Relaxed structures from a DFT study of Nb on Zr's site in ZrO2 (Pca21)

They can include metastable forms and reference structures, such as a clean host or a free molecule. Learned potentials proposed many of the starting structures, and made any amorphous part.

A periodic cell (NbO64Zr31, charge -5), relaxed in DD-RSH-CAM:
96
Lattice="10.5722 0 0 5.2861 -10.1442 0 5.2861 0 -10.1948" pbc="T T T"
Zr 15.981 -8.944 -10.181
Zr 10.695 -3.857 -10.18
Zr 15.987 -3.926 -10.177
Zr 13.349 -1.157 -10.182
Zr 13.177 -6.483 -9.971
Zr 19.089 -6.526 -10.031
Nb 11.023 -8.473 -9.844
O 14.625 -9.992 -8.95
O 17.305 -5.249 -8.96
O 19.83 -9.897 -8.924
O 12.037 -5.1 -8.892
O 9.365 -4.856 -8.884
O 14.671 -4.874 -8.876
O 6.639 -0.221 -8.883
O 11.952 -0.182 -8.932
O 6.003 -2.853 -8.368
O 11.31 -2.81 -8.405
O 8.638 -2.212 -8.416
O 13.955 -2.182 -8.393
O 16.509 -7.978 -8.348
O 13.906 -7.147 -8.126
O 8.493 -7.166 -8.016
O 11.075 -8.231 -7.778
Zr 15.743 -6.221 -7.655
Zr 7.755 -3.905 -7.692
Zr 10.369 -1.193 -7.667
Zr 5.113 -1.093 -7.694
Zr 18.319 -9.002 -7.632
Zr 13.008 -8.921 -7.645
Zr 10.426 -6.308 -7.632
Zr 13.093 -3.862 -7.637
O 9.137 -9.984 -6.361
O 14.438 -9.999 -6.392
O 6.513 -5.233 -6.374
O 11.83 -5.234 -6.374
O 9.156 -4.885 -6.361
O 11.788 -0.195 -6.413
O 14.472 -4.846 -6.35
O 6.52 -0.231 -6.308
O 12.51 -2.853 -5.852
O 4.579 -2.208 -5.85
O 9.874 -2.223 -5.865
O 7.244 -7.995 -5.811
O 15.205 -7.24 -5.833
O 7.239 -2.872 -5.844
O 12.574 -7.96 -5.69
O 9.915 -7.213 -5.665
Zr 16.019 -8.97 -5.157
Zr 10.806 -8.927 -5.093
Zr 8.131 -6.287 -5.12
Zr 13.434 -6.234 -5.106
Zr 5.49 -3.852 -5.092
Zr 10.758 -3.898 -5.082
Zr 8.111 -1.191 -5.074
Zr 13.412 -1.21 -5.083
O 14.724 -9.998 -3.852
O 12.083 -5.201 -3.851
O 12.037 -0.171 -3.879
O 9.434 -10.01 -3.85
O 6.804 -5.211 -3.831
O 9.417 -4.922 -3.814
O 14.733 -4.909 -3.805
O 6.803 -0.118 -3.782
O 6 -7.919 -3.486
O 13.929 -7.257 -3.359
O 8.642 -7.3 -3.332
O 6.008 -2.807 -3.332
O 11.297 -2.838 -3.315
O 8.661 -2.268 -3.339
O 3.353 -2.229 -3.301
O 11.276 -7.931 -3.189
Zr 7.695 -8.947 -2.6
Zr 5.18 -6.318 -2.564
Zr 13.087 -8.877 -2.482
Zr 10.321 -6.262 -2.482
Zr 7.779 -3.902 -2.492
Zr 13.033 -3.914 -2.477
Zr 5.12 -1.175 -2.535
Zr 10.403 -1.171 -2.486
O 11.605 -5.108 -1.384
O 8.915 -0.067 -1.426
O 9.066 -9.94 -1.304
O 6.349 -5.118 -1.306
O 9.032 -4.926 -1.264
O 1.214 -0.173 -1.318
O 6.372 -0.124 -1.258
O 7.05 -7.712 -1.159
O 3.799 -4.996 -1.229
O 15.077 -7.566 -1.097
O 7.157 -2.796 -0.77
O 4.512 -2.207 -0.78
O 9.776 -7.302 -0.671
O 1.909 -2.836 -0.742
O 9.836 -2.249 -0.732
O 12.514 -7.96 -0.632
Zr 2.706 -1.093 -0.026

A periodic cell (NbO64Zr31, charge -3), relaxed in DD-RSH-CAM:
96
Lattice="10.5722 0 0 5.2861 -10.1442 0 5.2861 0 -10.1948" pbc="T T T"
Zr 15.985 -3.918 -10.181
Zr 10.714 -3.848 -10.173
Zr 13.198 -6.452 -9.985
Nb 10.837 -8.428 -9.664
O 14.652 -9.973 -8.964
O 12.014 -0.147 -8.96
O 19.939 -9.956 -8.944
O 17.33 -5.246 -8.894
O 9.367 -4.888 -8.938
O 14.69 -4.907 -8.87
O 6.688 -0.114 -8.947
O 12.047 -5.122 -8.836
O 8.763 -7.362 -8.508
O 16.585 -7.916 -8.407
O 6.011 -2.845 -8.396
O 11.304 -2.808 -8.408
O 8.637 -2.197 -8.407
O 13.957 -2.192 -8.405
O 13.912 -7.203 -8.174
Zr 18.36 -8.977 -7.699
Zr 10.386 -1.171 -7.671
Zr 5.147 -1.134 -7.696
Zr 12.989 -8.938 -7.611
O 11.04 -8.268 -7.585
Zr 10.48 -6.271 -7.642
Zr 15.726 -6.239 -7.609
Zr 7.78 -3.867 -7.643
Zr 13.102 -3.841 -7.605
O 9.134 -9.98 -6.398
O 14.453 -9.99 -6.401
O 9.125 -4.909 -6.387
O 11.793 -0.168 -6.435
O 6.487 -5.219 -6.344
O 11.813 -5.249 -6.326
O 14.438 -4.873 -6.334
O 6.546 -0.269 -6.343
O 7.243 -7.915 -5.927
O 4.568 -2.215 -5.875
O 9.863 -2.231 -5.88
O 15.187 -7.248 -5.811
O 7.231 -2.879 -5.839
O 12.495 -2.851 -5.839
O 9.849 -7.19 -5.677
O 12.601 -7.994 -5.634
Zr 16.034 -8.966 -5.151
Zr 10.768 -8.913 -5.172
Zr 8.097 -6.265 -5.067
Zr 5.468 -3.855 -5.071
Zr 10.741 -3.894 -5.071
Zr 8.114 -1.192 -5.096
Zr 13.407 -1.177 -5.117
Zr 13.416 -6.243 -5.05
O 9.402 -9.99 -3.878
O 14.693 -9.986 -3.874
O 12.03 -0.127 -3.917
O 6.771 -5.203 -3.782
O 12.052 -5.21 -3.796
O 9.404 -4.931 -3.813
O 14.707 -4.918 -3.803
O 6.752 -0.158 -3.822
O 6.001 -7.913 -3.408
O 11.236 -7.94 -3.251
O 13.932 -7.26 -3.261
O 5.998 -2.826 -3.306
O 11.282 -2.849 -3.3
O 8.652 -2.265 -3.341
O 3.355 -2.213 -3.328
O 8.597 -7.284 -3.245
Zr 13.03 -8.941 -2.56
Zr 5.119 -1.157 -2.572
Zr 7.681 -8.988 -2.549
Zr 5.143 -6.297 -2.515
Zr 10.328 -6.291 -2.486
Zr 7.786 -3.892 -2.486
Zr 13.034 -3.857 -2.523
Zr 10.39 -1.163 -2.507
O 14.255 -10.133 -1.414
O 1.332 -0.365 -1.412
O 9.114 -9.938 -1.303
O 11.729 -5.268 -1.253
O 3.801 -4.893 -1.282
O 9.108 -4.894 -1.259
O 6.412 -0.143 -1.287
O 6.414 -5.203 -1.223
O 6.993 -7.929 -0.891
O 12.455 -7.917 -0.761
O 4.507 -7.276 -0.814
O 7.176 -2.817 -0.764
O 4.524 -2.202 -0.782
O 9.842 -2.245 -0.75
O 9.731 -7.307 -0.666
O 1.919 -2.919 -0.714
Zr 10.713 -8.952 -0.017
Zr 13.396 -6.248 -0.024
Zr 8.101 -1.165 -0.019
Zr 2.748 -1.147 -0.049

A periodic cell (NbO64Zr31, charge -2, net moment 3 μB), relaxed in DD-RSH-CAM with forces of up to 0.13 eV/Å left:
96
Lattice="10.5722 0 0 5.2861 -10.1442 0 5.2861 0 -10.1948" pbc="T T T"
Zr 15.998 -8.943 -10.184
Zr 18.701 -6.288 -10.178
Zr 13.369 -6.245 -10.18
Zr 10.71 -3.858 -10.176
Zr 16.023 -3.886 -10.166
Zr 13.38 -1.174 -10.176
Nb 11.015 -8.866 -9.981
O 14.651 -9.994 -8.937
O 19.921 -9.992 -8.906
O 12.014 -5.239 -8.893
O 17.308 -5.241 -8.904
O 9.372 -4.895 -8.91
O 14.666 -4.905 -8.9
O 12.006 -0.162 -8.925
O 6.724 -0.29 -8.815
O 16.569 -7.935 -8.394
O 8.626 -7.256 -8.356
O 13.929 -7.274 -8.408
O 5.99 -2.882 -8.376
O 11.297 -2.853 -8.397
O 8.657 -2.236 -8.405
O 13.94 -2.233 -8.385
O 11.238 -7.94 -8.043
Zr 18.353 -8.967 -7.665
Zr 10.387 -1.188 -7.65
Zr 13.01 -8.939 -7.621
Zr 15.69 -6.264 -7.635
Zr 10.372 -6.227 -7.576
Zr 7.744 -3.874 -7.635
Zr 13.045 -3.881 -7.621
Zr 5.106 -1.168 -7.645
O 9.112 -9.976 -6.362
O 14.403 -10.002 -6.384
O 14.386 -4.913 -6.353
O 11.76 -0.166 -6.393
O 6.446 -5.231 -6.349
O 11.746 -5.212 -6.329
O 9.083 -4.903 -6.343
O 6.461 -0.165 -6.317
O 7.21 -7.928 -5.869
O 15.126 -7.293 -5.872
O 9.843 -2.223 -5.866
O 9.837 -7.251 -5.769
O 7.194 -2.849 -5.848
O 12.482 -2.846 -5.843
O 4.549 -2.223 -5.841
O 12.524 -7.942 -5.739
Zr 16.025 -8.958 -5.121
Zr 10.744 -8.929 -5.076
Zr 8.074 -6.273 -5.06
Zr 5.444 -3.878 -5.067
Zr 8.087 -1.184 -5.085
Zr 13.382 -1.187 -5.091
Zr 13.392 -6.261 -5.048
Zr 10.724 -3.858 -5.05
O 12.019 -0.148 -3.858
O 9.392 -9.991 -3.826
O 14.684 -9.978 -3.846
O 6.773 -5.196 -3.803
O 12.042 -5.216 -3.797
O 9.402 -4.912 -3.8
O 14.693 -4.925 -3.796
O 6.748 -0.16 -3.795
O 6.014 -7.902 -3.376
O 11.282 -7.924 -3.272
O 8.663 -7.29 -3.305
O 13.939 -7.29 -3.281
O 6.005 -2.83 -3.303
O 11.297 -2.84 -3.289
O 3.36 -2.214 -3.303
O 8.659 -2.24 -3.343
Zr 7.739 -8.955 -2.557
Zr 13.05 -8.962 -2.523
Zr 5.123 -6.307 -2.469
Zr 10.405 -6.262 -2.526
Zr 7.763 -3.856 -2.524
Zr 13.047 -3.869 -2.511
Zr 5.117 -1.172 -2.53
Zr 10.404 -1.152 -2.504
O 14.269 -10.13 -1.379
O 9.106 -9.951 -1.277
O 6.451 -5.18 -1.251
O 11.75 -5.228 -1.263
O 3.814 -4.885 -1.254
O 9.098 -4.906 -1.263
O 1.254 -0.229 -1.317
O 6.412 -0.139 -1.258
O 7.248 -7.805 -0.914
O 4.55 -7.241 -0.752
O 7.18 -2.828 -0.759
O 4.535 -2.204 -0.762
O 12.489 -7.938 -0.735
O 9.865 -7.26 -0.734
O 1.913 -2.868 -0.728
O 9.843 -2.247 -0.749
Zr 2.774 -1.153 -0.003

A periodic cell (NbO64Zr31, charge -2, net moment 3 μB), relaxed in HSE06:
96
Lattice="10.5722 0 0 5.2861 -10.1442 0 5.2861 0 -10.1948" pbc="T T T"
Zr 18.702 -6.282 -10.193
Zr 13.364 -6.245 -10.194
Zr 10.713 -3.865 -10.19
Zr 16.025 -3.89 -10.181
Zr 13.38 -1.164 -10.192
Nb 11.017 -8.856 -9.971
O 14.631 -9.976 -8.942
O 19.908 -9.964 -8.925
O 11.986 -5.26 -8.899
O 17.282 -5.262 -8.912
O 9.347 -4.876 -8.918
O 14.638 -4.886 -8.909
O 11.982 -0.182 -8.933
O 6.7 -0.3 -8.834
O 16.556 -7.957 -8.369
O 13.913 -7.26 -8.386
O 5.974 -2.904 -8.352
O 11.285 -2.876 -8.376
O 8.644 -2.215 -8.381
O 13.921 -2.21 -8.364
O 8.616 -7.242 -8.342
O 11.22 -7.975 -8.028
Zr 18.351 -8.973 -7.681
Zr 15.686 -6.259 -7.652
Zr 7.742 -3.882 -7.65
Zr 5.1 -1.166 -7.659
Zr 10.389 -1.186 -7.667
Zr 13.019 -8.953 -7.632
Zr 10.371 -6.224 -7.597
Zr 13.042 -3.889 -7.636
O 9.138 -9.958 -6.371
O 14.434 -9.985 -6.391
O 6.471 -5.251 -6.358
O 9.112 -4.885 -6.353
O 14.412 -4.893 -6.359
O 11.79 -0.187 -6.401
O 11.771 -5.236 -6.339
O 6.489 -0.188 -6.329
O 15.14 -7.273 -5.85
O 7.227 -7.951 -5.847
O 7.209 -2.872 -5.826
O 12.499 -2.87 -5.819
O 4.563 -2.202 -5.816
O 9.859 -2.201 -5.845
O 12.543 -7.966 -5.718
O 9.857 -7.229 -5.749
Zr 16.028 -8.965 -5.137
Zr 10.747 -8.936 -5.096
Zr 8.077 -6.267 -5.076
Zr 13.394 -6.255 -5.061
Zr 5.447 -3.887 -5.079
Zr 10.727 -3.866 -5.065
Zr 8.091 -1.18 -5.099
Zr 13.382 -1.181 -5.103
O 14.656 -9.956 -3.854
O 11.99 -0.17 -3.86
O 9.364 -9.968 -3.835
O 6.748 -5.216 -3.808
O 12.016 -5.236 -3.803
O 9.375 -4.892 -3.807
O 14.668 -4.906 -3.801
O 6.723 -0.181 -3.805
O 5.998 -7.921 -3.363
O 11.264 -7.947 -3.252
O 8.646 -7.269 -3.287
O 13.922 -7.264 -3.253
O 5.99 -2.852 -3.281
O 11.277 -2.86 -3.266
O 3.342 -2.191 -3.279
O 8.649 -2.216 -3.32
Zr 7.733 -8.96 -2.576
Zr 13.046 -8.968 -2.538
Zr 5.126 -6.304 -2.484
Zr 10.401 -6.257 -2.541
Zr 7.762 -3.863 -2.539
Zr 13.045 -3.874 -2.524
Zr 5.113 -1.165 -2.547
Zr 10.397 -1.141 -2.512
O 14.296 -10.096 -1.37
O 9.13 -9.929 -1.288
O 6.476 -5.196 -1.26
O 11.777 -5.249 -1.27
O 3.842 -4.867 -1.262
O 9.122 -4.887 -1.269
O 1.257 -0.224 -1.308
O 6.434 -0.158 -1.267
O 7.261 -7.835 -0.899
O 12.505 -7.96 -0.712
O 4.574 -7.231 -0.727
O 9.88 -7.237 -0.711
O 1.927 -2.884 -0.707
O 7.195 -2.846 -0.737
O 4.548 -2.181 -0.738
O 9.855 -2.222 -0.724
Zr 10.712 -8.948 -0.005
Zr 2.778 -1.14 -0.016
